formula & space group & system & measured & theory & remark & result \\
\hline
ordered In0.5Al0.5Ag3 & P4/mmm & - & - & SevenNet-l3i5 (machine-learned potential) & - & shear modulus (Hill average) 11.54 GPa; Young's modulus (Hill average) 33.17 GPa; elastic constant C11 103.8 GPa; elastic constant C12 81.81 GPa; elastic constant C13 82.13 GPa; elastic constant C33 100.8 GPa \\
Nb3Pd4Si4 & Immm & - & - & DFT (r2SCAN) & - & bulk modulus 188 GPa \\
Cu2AgIn4 & R-3m & - & - & HISS & - & volume 21.0 Å³/atom \\
Al3CuNb2 & R-3m & - & - & DFT (r2SCAN) & - & bulk modulus 162 GPa \\
YTaN2O & P4mm & at 5 GPa & - & TASK & - & mean electron mass 0.25 m_e \\
C10H14O4Pt & P-1 & 4 GPa & C10H14O4Pt (P-1) at ambient pressure: volume = 9.54 Å³/atom (200 K, diffraction) & rVV10 & doubtful: the cell isn't fully relaxed & volume 7.8 Å³/atom \\
HfSe6Zr2 & P-31c & +2% (0001) biaxial strain, out-of-plane dimension fixed & - & GLLB-SC & - & calculated band gap 1.27 eV \\
CeLi2In & Fm-3m & - & - & DFT-PBEsol & - & mean Fermi velocity 0.439 10⁵ m/s; spin polarisation near the Fermi level 90.08 %; largest spin moment on one atom 0.754 μB \\